DFT results

Crystal & Symmetry & System & Method & Remark & Result & lab value \\
\hline
cubic zirconium tungstate & P2$_1$3, #198 & - & revPBE+D3 & D3 may have made this false & incompressibility 85 GPa & bulk modulus = 72.5 GPa (cubic) \\
D03 GaFe$_3$ & - & - & PBEsol & - & E$_{form}$ -0.1 eV per atom & - \\
trippkeite (copper(II) metaarsenite) & - & - & vdW-DF3-opt2 & - & theoretical E$_{gap}$ 0.7 eV & - \\
rock-salt CoO & Fm-3m & - & B3LYP & - & spin magnetic moment of Co 2.58 μB & ordered moment = 3.8 μB (for Co, bulk) \\
orthorhombic Bi$_2$I$_4$O$_{13}$ & P2$_1$2$_1$2$_1$, #19 & - & optB86b-vdW & - & lattice parameter along the a axis 5.667 Å; cell parameter along the b axis 12.350 Å; lattice constant c 16.907 Å & a = 5.683, b = 12.394, c = 16.849 Å (163 K, diffraction, on the paper's own axes) \\
AgAlTe2 & I-42d & - & LAK & - & atomic volume 33 Å³ per atom & volume = 29.31 Å³/atom (diffraction) \\
EuCd2P2 & P-3m1 & - & rev-vdW-DF2 & - & spin magnetic moment of Eu 6.74 μB & - \\
orthorhombic disilver tungstate & Pnn2, #34 & - & r2SCAN & without LO-TO splitting & highest-frequency Γ mode without LO–TO splitting 890 1/cm & Ag2WO4 (Fd-3m): highest zone-centre phonon = 912 cm⁻¹ (powder, micro-Raman) \\
Heusler Co2FeGe & Fm-3m & - & BLYP & - & magnetization M 1.4 μ_B/atom & saturation moment per atom = 1.385 μB (full-Heusler) \\
orthorhombic thallium lead triiodide & Cmcm, #63 & - & revPBE+D3 & D3 may have made this false & E$_{form}$ -0.7 eV per atom & - \\
cubic Laves phase Pt$_2$La & - & - & revPBE+D3 & - & E$_{form}$ -1.0 eV per atom & - \\
monoclinic Na$_2$Zn$_3$Se$_4$O$_{12}$ & C2/c, #15 & - & MS2 & - & lattice parameter along the a axis 12.321 Å; cell parameter along the b axis 6.687 Å; lattice constant c 14.561 Å; angle between the a and c axes 89.77 deg & - \\
hcp elemental erbium & - & - & r2SCANh & - & atomic volume 31 Å³ per atom & volume = 30.64 Å³/atom (diffraction) \\
hexagonal Sn$_3$Zr$_5$ & P6$_3$/mcm, #193 & - & r2SCAN+D4 & - & atomic volume 23 Å³ per atom & - \\
cubic neodymium hexaboride & Pm$\bar{3}$m, #221 & - & PBE+D3 & - & rigidity modulus μ of the isotropic aggregate 115 GPa; polycrystalline Young's modulus E 284 GPa; isotropic Poisson's ratio 0.239; stiffness matrix element C11 482 GPa; stiffness matrix element C12 31.5 GPa; stiffness matrix element C13 31.5 GPa & C11 = 469 GPa (single crystal, 200 K, ultrasonic), C12 = 73 GPa (single crystal, 200 K, ultrasonic) \\
monoclinic sodium triborate & P2$_1$/c, #14 & - & r2SCANh & - & lattice parameter along the a axis 8.909 Å; cell parameter along the b axis 11.061 Å; lattice constant c 12.041 Å; angle between the a and c axes 90.39 deg & - \\
trigonal Bi$_4$GeTe$_7$ & P$\bar{3}$m1, #164 & - & HSE06 & - & lattice parameter along the a axis 4.356 Å; lattice constant c 25.334 Å & a = 4.356, c = 23.928 Å (trigonal, XRD) \\
tetragonal Au$_2$Hf & I4/mmm, #139 & - & RPBE & - & magnetization M 0.0 μ_B/atom & - \\
tetragonal dysprosium orthovanadate & I4$_1$/amd, #141 & - & revPBE+D3 & 4f levels left out & theoretical minimum direct energy gap 2.95 eV & optical gap = 3.72 eV (roughly, at an unstated temperature, by diffuse reflectance, on a polycrystal) \\
Heusler Ni2NbGa & Fm-3m & - & revPBE & - & lattice parameter along the a axis 6.021 Å & a = 5.958 Å (Cu2MnAl type) \\
orthorhombic samarium monoaluminate & Pnma, #62 & - & revPBE & - & atomic volume 11 Å³ per atom & volume = 10.46 Å³/atom (diffraction) \\
rhombohedral Bi & R-3m & - & revTPSS & - & lattice parameter along the a axis 4.543 Å; lattice constant c 11.672 Å & a = 4.55, c = 11.862 Å (α, rhombohedral, hexagonal axes) \\
rock-salt lead monotelluride & Fm$\bar{3}$m, #225 & - & HSE06 & - & theoretical E$_{gap}$ 1.2 eV & band gap = 0.31 eV (direct) \\
Ca4Al6WO16 & I-43m & - & RPBE & - & incompressibility 77 GPa & Ca4Al6WO16 (sodalite type): bulk modulus = 59 GPa \\
RbTi2(PO4)3 & R-3c & - & r2SCANh & - & incompressibility 133 GPa & bulk modulus = 104 GPa (R-3c, single crystal, high-pressure single-crystal XRD) \\
pyrochlore-type lanthanum zirconium oxide & - & - & optB86b-vdW & - & atomic volume 14 Å³ per atom & volume = 14.26 Å³/atom (diffraction) \\
rock-salt NaF & Fm-3m & on the r2SCAN structure & QSGW & - & theoretical minimum direct energy gap 14.29 eV & band gap = 11.6 eV (NaCl structure) \\
1T-TiSe2 & P-3m1 & - & HSEsol & - & theoretical E$_{gap}$ 0.0 eV & band gap = 0.07 eV \\
hexagonal Pb$_3$Zr$_5$ & P6$_3$/mcm, #193 & - & HSE06 & - & E$_{form}$ -0.4 eV per atom & formation enthalpy = -404.8 kJ/mol (high-temperature direct synthesis calorimetry) \\
tetragonal copper aluminium ditelluride & I$\bar{4}$2d, #122 & - & optB86b-vdW & - & lattice parameter along the a axis 6.058 Å; lattice constant c 12.024 Å & a = 5.967, c = 11.8 Å (chalcopyrite) \\
LaB4 & P4/mbm & - & vdW-DF3-opt2 & - & lattice parameter along the a axis 7.287 Å; lattice constant c 4.167 Å & a = 7.323, c = 4.181 Å (tetragonal) \\
zircon-type gadolinium orthovanadate & - & - & PBEsol & - & rigidity modulus μ of the isotropic aggregate 46.7 GPa; polycrystalline Young's modulus E 125 GPa; isotropic Poisson's ratio 0.341; stiffness matrix element C11 234 GPa; stiffness matrix element C12 46.6 GPa; stiffness matrix element C13 84.2 GPa & - \\